[PBEsol] orthorhombic InGaAlP3 [C222_1, no. 20], Zn incorporated on the Ga sublattice, on 1 of 4 sublattice sites: lattice parameter a = 5.552 Å, unit-cell edge length b = 16.88 Å, c-axis lattice parameter = 5.584 Å, ⟨d⟩ from the doped site to its 4 NNs = 2.354 Å, relative change in volume per atom = -0.336 %
[r2SCAN] VHf2NbC4 [Pmmm], N substituting for C (next to 4 Hf and 2 V), 6.25% N: lattice parameter a = 3.171 Å, unit-cell edge length b = 4.499 Å, c-axis lattice parameter = 6.332 Å, ⟨d⟩ from the doped site to its 6 NNs = 2.276 Å, relative change in volume per atom = -0.250 %
[r2SCAN] Sn3Ge2SiN8 [Pm]: lattice parameter a = 8.345 Å, unit-cell edge length b = 3.210 Å, c-axis lattice parameter = 8.355 Å
[PBEsol] trigonal Cd3S2Se [P3m1, no. 156]: lattice parameter a = 4.182 Å, c-axis lattice parameter = 10.26 Å
[PBEsol] Mo3TlTe3 [P63/m]: lattice parameter a = 9.431 Å, c-axis lattice parameter = 4.553 Å, density = 8.286 g/cm3, ⟨d_NN⟩ = 2.837 Å, shortest nearest-neighbor distance = 2.629 Å [experiment: a = 9.434 Å]
[PBEsol] tetragonal ordered CdS0.5Se0.5 [P4/mmm, no. 123], I incorporated on the S sublattice, on 1 of 8 sublattice sites: lattice parameter a = 3.940 Å, c-axis lattice parameter = 5.567 Å, ⟨d⟩ from the doped site to its 6 NNs = 2.998 Å, relative change in volume per atom = 2.957 %
[LDA] trigonal Si3CGe2 [P3m1, no. 156]: lattice parameter a = 3.614 Å, c-axis lattice parameter = 9.044 Å
[r2SCAN] monoclinic Ag5HgSn2 [Pm, no. 6], As incorporated on the Sn sublattice (site 1 of 2), on 1 of 8 sublattice sites: lattice parameter a = 5.364 Å, unit-cell edge length b = 4.802 Å, c-axis lattice parameter = 6.077 Å, ⟨d⟩ from the doped site to its 12 NNs = 3.019 Å, relative change in volume per atom = -0.594 %
[PBE] tetragonal ordered Hf0.5Zr0.5N [P4/mmm, no. 123]: lattice parameter a = 3.231 Å, c-axis lattice parameter = 4.570 Å
[PBEsol] orthorhombic titanium monosilicide [Cmmm, no. 65], (100) biaxial strain, ε_∥ = +1.2%: lattice parameter a = 3.571 Å, unit-cell edge length b = 4.176 Å, c-axis lattice parameter = 3.831 Å
[PBEsol] trigonal MnSiSb2 [P3m1, no. 156]: lattice parameter a = 4.028 Å, c-axis lattice parameter = 7.531 Å, density = 5.123 g/cm3, ⟨d_NN⟩ = 2.593 Å, shortest nearest-neighbor distance = 2.587 Å
[PBEsol] titanium aluminium carbide 312 MAX phase, Mo incorporated on the Ti sublattice (3-fold site), with 16.7% molybdenum: lattice parameter a = 3.040 Å, c-axis lattice parameter = 18.44 Å, ⟨d⟩ from the doped site to its 3 NNs = 2.089 Å, relative change in volume per atom = -1.177 %
[PBEsol] InBP2 [R3m]: lattice parameter a = 3.628 Å, c-axis lattice parameter = 18.80 Å, density = 4.360 g/cm3, ⟨d_NN⟩ = 2.118 Å, shortest nearest-neighbor distance = 1.933 Å
[r2SCAN] monoclinic ordered Sn0.4Si0.6 [C2/m, no. 12]: lattice parameter a = 21.39 Å, unit-cell edge length b = 4.165 Å, c-axis lattice parameter = 5.905 Å, conventional unit-cell parameter β = 105.7 °
[PBEsol] Zn5S3SeTe [Imm2]: lattice parameter a = 3.943 Å, unit-cell edge length b = 3.943 Å, c-axis lattice parameter = 27.60 Å, density = 4.873 g/cm3, ⟨d_NN⟩ = 2.386 Å, shortest nearest-neighbor distance = 2.346 Å
[PBE] platinum ditelluride, Bi incorporated on the Pt sublattice in a sheet, on 1 of 12 sublattice sites: lattice parameter a = 4.027 Å, out-of-plane distance between the outermost atoms = 3.125 Å, ⟨d⟩ from the doped site to its 6 NNs = 3.052 Å, per-atom area change ΔA/A_0 = 0.645 %
[r2SCAN+D3(BJ)] monoclinic ordered Hf0.5Zr0.5S2 [C2/m, no. 12]: lattice parameter a = 13.30 Å, unit-cell edge length b = 3.644 Å, c-axis lattice parameter = 12.63 Å, density = 4.909 g/cm3, ⟨d_NN⟩ = 2.542 Å, conventional unit-cell parameter β = 118.3 °
[PBE] orthorhombic tridymite (SiO2) [C2221]: lattice parameter a = 5.034 Å, unit-cell edge length b = 8.908 Å, c-axis lattice parameter = 8.410 Å, density = 2.117 g/cm3, ⟨d_NN⟩ = 1.631 Å, shortest nearest-neighbor distance = 1.625 Å [experiment: a = 5.034, b = 8.755, c = 8.212 Å (diffraction, on the paper's own axes), density 2.26 g/cm³ (α-tridymite)]
[r2SCAN] cubic Li2AuGe [F-43m, no. 216], Pd incorporated on the Au sublattice, on 1 of 8 sublattice sites: lattice parameter a = 6.151 Å, ⟨d⟩ from the doped site to its 8 NNs = 2.620 Å, relative change in volume per atom = -0.966 %
[PBE] cubic Sr2RuFeO6 [Fm-3m, no. 225] (remark: not the ground state): lattice parameter a = 7.883 Å
[PBE+D3(BJ)] trigonal WMoS3Te [P3m1, no. 156], Cl incorporated on the S sublattice (site 1 of 3), with 16.7% chlorine: lattice parameter a = 3.224 Å, c-axis lattice parameter = 12.64 Å, ⟨d⟩ from the doped site to its 3 NNs = 2.580 Å, relative change in volume per atom = 0.916 %
[r2SCAN] orthorhombic Ga3AlAs3Sb [Amm2, no. 38], Pb incorporated on the Al sublattice, on 1 of 4 sublattice sites: lattice parameter a = 4.136 Å, unit-cell edge length b = 8.255 Å, c-axis lattice parameter = 11.69 Å, ⟨d⟩ from the doped site to its 4 NNs = 2.792 Å, relative change in volume per atom = 2.814 %
[PBEsol] Ca4PSbO [I4mm]: lattice parameter a = 4.526 Å, c-axis lattice parameter = 15.87 Å
[r2SCAN] CuAl2-type AgIn2, Cd incorporated on the In sublattice, with 6.25% cadmium: lattice parameter a = 6.841 Å, c-axis lattice parameter = 5.750 Å, ⟨d⟩ from the doped site to its 15 NNs = 3.357 Å, relative change in volume per atom = -0.310 %
[PBEsol] orthorhombic ordered Ga0.125Al0.875N [Cmmm, no. 65], Cd incorporated on the Al sublattice (site 1 of 4), on 1 of 14 sublattice sites: lattice parameter a = 5.808 Å, unit-cell edge length b = 8.266 Å, c-axis lattice parameter = 5.826 Å, ⟨d⟩ from the doped site to its 6 NNs = 2.208 Å, relative change in volume per atom = 3.774 %
[PBE] stannic sulfide, Br incorporated on the S sublattice in a sheet, on 1 of 24 sublattice sites: lattice parameter a = 3.711 Å, out-of-plane distance between the outermost atoms = 3.316 Å, ⟨d⟩ from the doped site to its 3 NNs = 2.928 Å, per-atom area change ΔA/A_0 = 0.905 %
[PBEsol] trigonal ordered Cd0.5Hg0.5Se [P3m1, no. 156]: lattice parameter a = 4.327 Å, c-axis lattice parameter = 7.057 Å, density = 6.835 g/cm3, ⟨d_NN⟩ = 2.645 Å, shortest nearest-neighbor distance = 2.640 Å
[PBE] cubic ScNi2 [Fd-3m, no. 227], Cu incorporated on the Ni sublattice, with 25% copper: lattice parameter a = 6.974 Å, ⟨d⟩ from the doped site to its 6 NNs = 2.447 Å, relative change in volume per atom = 2.401 %
[PBEsol] orthorhombic YSc2N3 [Pmmm, no. 47], Ti incorporated on the Y sublattice, on 1 of 4 sublattice sites: lattice parameter a = 3.209 Å, unit-cell edge length b = 4.552 Å, c-axis lattice parameter = 9.637 Å, ⟨d⟩ from the doped site to its 6 NNs = 2.159 Å, relative change in volume per atom = -4.160 %
[PBE] gallium monoselenide, Sn incorporated on the Ga sublattice in a sheet, on 1 of 18 sublattice sites: lattice parameter a = 3.860 Å, out-of-plane distance between the outermost atoms = 5.007 Å, ⟨d⟩ from the doped site to its 4 NNs = 2.716 Å, per-atom area change ΔA/A_0 = 1.856 %
[PBEsol] tetragonal HfZrTi2N4 [I4/mmm, no. 139], Ta incorporated on the Hf sublattice, on 1 of 4 sublattice sites: lattice parameter a = 4.383 Å, c-axis lattice parameter = 8.751 Å, ⟨d⟩ from the doped site to its 6 NNs = 2.171 Å, relative change in volume per atom = -0.643 %
[PBE] orthorhombic NbWMo2 [Cmm2, no. 35]: lattice parameter a = 3.192 Å, unit-cell edge length b = 4.529 Å, c-axis lattice parameter = 9.063 Å